Crystal, Space group, observed, Method, Volume per atom [A^3/atom]
ordered Cd0.2Zn0.8S, No. 82, -, r2SCAN+rVV10, 20.4
CsAg3Se2, No. 12, volume = 26.02 Å³/atom (diffraction), hybrid DFT (HSE06), 27.0
Sr2CeNb2N6, I4/mmm, -, DFT (r2SCAN), 14.9
zinc-blende gallium(III) nitride, No. 216, GaN (P63mc): volume = 11.52 Å³/atom (diffraction), DFT (r2SCAN), 11.4
AgInMo2O8, P2/c, -, hybrid DFT (HSE06), 12.6
BiI3-type vanadium(III) bromide, -, -, optB88-vdW, 26.8
Fe2Co, No. 63, -, DFT (r2SCAN), 11.5
ordered Mg0.5Hg0.25Zn0.25Se0.0625S0.9375, No. 8, -, r2SCANh, 22.7